Calculated properties

1. Ag2I2TeZn (space group Pmn21, orthorhombic): r2SCAN+rVV10, averaged at 300 K mean hole mass 0.68 mₑ
2. BBe2N (space group P-3m1, trigonal): DFT (r2SCAN) density 2.62 g/cm³, energy above competing phases 328 meV/atom, cohesive energy 5.10 eV/atom, states at Fermi level 0.09 per eV per atom
3. Cl3RbSn (space group Cmcm, orthorhombic): hybrid DFT (HSE06) computed band gap 3.09 eV
4. AlBr6Cs2K (space group Fm-3m, cubic): r2SCAN+rVV10 energy of formation -1.75 eV/atom
5. IrNaS2 (space group R-3m, rhombohedral), temperature: 300: Boltzmann equation in PET-MAD, on a structure that the potential relaxed and DFT didn't share of the lattice thermal conductivity that is tunnelling between modes at 300 K by the Boltzmann equation in a learned potential 1 %, share of the heat-carrying phonons' scattering that is by four-phonon collisions at 300 K by the Boltzmann equation in a learned potential 11 %, free path beyond which half of the heat is carried at 300 K by the Boltzmann equation in a learned potential 59.4 nm
6. GeOsS (space group Pmn21): DFT (r2SCAN) electronic permittivity 16.65, lowest optical vibration 111 cm⁻¹, highest vibration at Γ, with the longitudinal shift 451 cm⁻¹, largest principal refractive index 4.33, mean Born charge of Os -5.29 e
7. GeNa2O5Ti (space group P4/nmm, tetragonal): DFT (r2SCAN) net moment 0.00 μB/atom
8. Rh2P (space group Fm-3m): DFT (r2SCAN) energy of formation -0.84 eV/atom
9. NBrO3 (space group C2): r2SCAN+D4 energy of formation -0.01 eV/atom
10. B2NbTi2 (space group P4/mbm, tetragonal): DFT-PBEsol logarithmic mean energy of the phonons that couple 29.6 meV, London penetration depth without defects 53 nm, coherence length without defects 90 nm, spread of the superconducting gap over the Fermi surface 42 %, product of λ and the phonons' mean square energy 718 meV²
11. GaNiSr2 (space group Cmcm, orthorhombic): DFT (r2SCAN) density 3.80 g/cm³, cohesive energy 3.00 eV/atom
12. VMo11 (space group Immm): DFT (r2SCAN) computed band gap 0.00 eV
13. HfO3Sr (space group Cmcm, orthorhombic): DFT-PBE computed band gap 3.07 eV; vs experimental value: HfO3Sr (cubic perovskite, Pm-3m): band gap 6.1 eV
14. LiNiO2 (space group C2/m, monoclinic): r2SCAN+U energy of formation -1.50 eV/atom; vs experimental value: LiNiO2 (R-3m): formation enthalpy -593.2 kJ/mol (powder, 298 K, high-temperature oxide melt drop solution calorimetry)
15. C2LaRh (space group Amm2, orthorhombic): DFT (r2SCAN) energy of formation -0.43 eV/atom
16. GaHgI6Sc (space group P312, trigonal): r2SCAN+rVV10 density-of-states mass of the electrons 1.08 mₑ, electron mass in the lightest direction 0.72 mₑ, electron mass in the heaviest direction 0.77 mₑ, electrons' distance to the next band at their edge 0.93 eV, density-of-states mass of the holes 2.32 mₑ, hole mass in the lightest direction 0.57 mₑ